Computed values

At the the Boltzmann equation for a metal (on r2SCAN's electron-phonon coupling, with PBEsol's spin-orbit correction) level, Sc3Ir3Ge2B in P-62m shows a conduction-electron mean free path at 300 K calculated with r2SCAN plus any correction for spin-orbit interaction of 4.4 nm, a phonon-limited electrical resistivity at 300 K (r2SCAN, including any spin-orbit correction) of 30.39 uOhm cm, a r2SCAN square-wire resistivity ρ (w = 8 nm, T = 300 K, any SOC correction included) of 12.3 uOhm cm, a Drude momentum relaxation time of electrons at 300 K in r2SCAN, with any spin-orbit coupling correction included of 7.0 fs, a ratio of the resistivity along the least conductive direction to that along the most conductive of 21.23 and a phonon-limited electrical resistivity at 300 K in the lowest-resistivity direction of 11.09 uOhm cm.
According to HSE06 hybrid DFT, MgZrN2 (magnesium zirconium nitride) in I4_1/amd has a calculated energy gap of 1.6 eV.
At the r2SCAN+U level, the (11-20) surface of Zn3MnS4 in P3m1 shows an E_vac − E_VBM of 6.3 eV.
At the r2SCAN+D4 level, IrPt intermetallic in R-3m shows a volumetric mass density of 21.96 g/cm³, a decomposition energy (negative if stable) of 25 meV atom⁻¹ and an electronic DOS g(E_F) of 1.23 per eV per atom.
At the HSE06 hybrid DFT level, TlBrF in Pm shows a calculated lowest direct bandgap of 2.80 eV.
According to r2SCAN meta-GGA, Mo3Pd2N in P4132 has an enthalpy of formation of -0.2 eV per atom.
According to r2SCAN+D4, GeSb4Se4 in P-3m1 has a cell volume per atom of 28 Å³ per atom.
According to r2SCAN meta-GGA, Co5Ir intermetallic in C2/m has a cell volume per atom of 12 Å³ per atom.
At the r2SCAN meta-GGA level, Cu2GeTe3 in Imm2 shows a cell volume per atom of 27 Å³ per atom.
At the r2SCAN meta-GGA level, Sr3MoO6 (strontium molybdenum oxide) in Cmc2_1 shows an ε_∞ of 3.23, a lowest zone-center optical phonon frequency of 38 cm⁻¹, a highest zone-centre vibrational frequency including the LO shift of 904 cm⁻¹ and a mean polar phonon frequency of 105 cm⁻¹.
According to r2SCAN meta-GGA, the (112) facet of Ti2CoAl8 intermetallic in P4/mmm (spin polarization neglected) has a γ_surf of 1.5 J m⁻².
At the phonons alone in PBEsol, with the spins held in order, at 300 K level, MnFe6Co2 intermetallic in C2/m shows an electronic mean free path ℓ (300 K, phonon scattering only) of 5.91 nm and an intrinsic (phonon-limited) resistivity ρ at 300 K of 16.97 uOhm cm.
According to r2SCAN meta-GGA, Ca7SiN6 (100) in Pbcn has a γ_surf of 1.2 J m⁻².
According to HSE06 with spin-orbit coupling where it matters, over all directions, AgAl3As2Te2 in P-4m2 (carriers: electrons) has an effective mass of electrons of 0.41 m₀.
At the HSE06 hybrid DFT level, ZnGeO3 in Pnma shows a net magnetization of 0.0 Bohr magnetons per atom.
At the r2SCAN+rVV10 level, Ga4GeAs2Se in I-42m shows a net magnetization of 0.0 Bohr magnetons per atom.
According to Eliashberg theory (on r2SCAN's linear response, with PBEsol's spin-orbit correction), HfTaSe (hafnium tantalum selenide) in P4/nmm has a λ⟨ω²⟩ (r2SCAN, with any SOC correction) of 178 meV² and a r2SCAN logarithmically averaged phonon energy ħω_log, with the spin-orbit coupling correction if any of 13.8 meV.
Experimentally, CsSb2S4 (P-1) has an optical gap of 2.05 eV (at an unstated temperature). At the HSE06+D3 level, CsSb2S4 in P-1 shows a calculated lowest direct bandgap of 2.22 eV, a calculated energy gap including spin-orbit interaction of 1.74 eV, a volumetric mass density of 4.53 g/cm³ and a decomposition energy (negative if stable) of -20 meV atom⁻¹.
According to G0W0@r2SCAN, YRuCu in Pnma (start: r²SCAN) has a G0W0 quasiparticle lifetime of electrons 2 eV above the Fermi level of 6.1 fs, an electron IMFP at 2 eV (G0W0) of 2.1 nm, an inelastic lifetime τ of 2 eV holes in the G0W0 approximation of 2.0 fs, a hot-hole inelastic mean free path λ_h at 2 eV from one-shot GW of 0.3 nm and an electron IMFP at 5 eV (G0W0) of 0.43 nm.
At the HSE06 hybrid DFT level, SeF4 in P2_12_12_1 shows a calculated lowest direct bandgap of 6.19 eV.
At the Boltzmann equation in the hybrid HSE06 level, Gd3ZnAlS7 (gadolinium zinc aluminum sulfide) in P6_3 (temperature: 300) (remark: without scattering by spins) shows an average lattice thermal conductivity at 300 K from the Boltzmann transport equation (HSE06) of 0.86 W/(m·K), a min. principal κ_L (300 K, BTE, HSE06) of 0.69 W/(m·K) and a ratio of κ_L along the most conductive direction to that along the least conductive at 300 K (Boltzmann transport, HSE06) of 1.72.
According to PBE0, RbSeO2F in Pnma has a cell volume per atom of 21 Å³ per atom.
At the r2SCAN meta-GGA level, AlSiS in R-3m shows a λ (r2SCAN, 0.1 holes/atom) of 2.14, a r2SCAN logarithmically averaged phonon energy ħω_log at a doping of 0.1 holes per atom of 6.7 meV, a r2SCAN-based critical temperature for superconductivity in anisotropic theory under p-type doping of 0.1 holes per atom of 15.3 K and a superconducting T_c at 0.1 holes/atom (r2SCAN) of 15.4 K.
At the Boltzmann equation in r2SCAN level, half-Heusler LuPdSb in F-43m shows a relative coherence contribution to the lattice thermal conductivity at 300 K (BTE, r2SCAN) of 0.62 %, a ratio of κ_L in the most conductive direction to that in the least conductive at 300 K (Boltzmann transport, r²SCAN) of 1.00, a r2SCAN BTE phonon thermal conductivity κ_ph in the direction of poorest heat conduction at 300 K of 7.79 W/(m·K), a mean relative phonon linewidth at 300 K (BTE, r2SCAN) of 0.80 % and a κ_l,avg at T = 300 K (r²SCAN) of 7.79 W/(m·K).
According to HSE06 hybrid DFT, LiDyOSe in P4/nmm (remark: 4f levels left out) has a calculated energy gap of 3.5 eV.
According to r2SCAN meta-GGA, GaTa4Te4Se4 in F-43m has a difference in reflectivity between polarization directions at a wavelength of 633 nm of 0 points, an average interband ε_2 from 800 to 2500 nm of 4.24, a mean absorption cross section per unit volume of a small sphere in water at wavelengths from 700 to 1350 nm of 3.2 μm² per μm³ and a mean absorption cross section per unit volume of a small sphere in water at wavelengths from 400 to 700 nm of 6.9 μm² per μm³.
At the phonons alone in r2SCAN, at 300 K level, As3Se2 in R-3m shows a conduction-electron mean free path at 300 K calculated with r2SCAN plus any correction for spin-orbit interaction of 4.3 nm and a phonon-limited electrical resistivity at 300 K (r2SCAN, including any spin-orbit correction) of 68.53 uOhm cm.
According to r2SCAN meta-GGA, the (210) facet of tausonite (SrTiO3) has a γ_surf of 1.3 J m⁻².
At the r2SCAN meta-GGA level, the (01-12) surface of MnCuSb2 in P-3m1 shows a γ_surf of 0.7 J m⁻².
At the r2SCANh level, Hg4BeSe5 (mercury beryllium selenide) in I-4 shows a calculated energy gap of 0.6 eV.
According to r2SCAN+rVV10, BiSc4Te3 in P63/mmc (no spin) has a cell volume per atom of 26 Å³ per atom.
Experimentally, Ga (Cmce) has a mean surface energy of 0.767 J/m² (283 to 293 K). At the DFT (PBEsol) level, Ga (111) in Fm-3m shows a γ_surf of 0.5 J m⁻².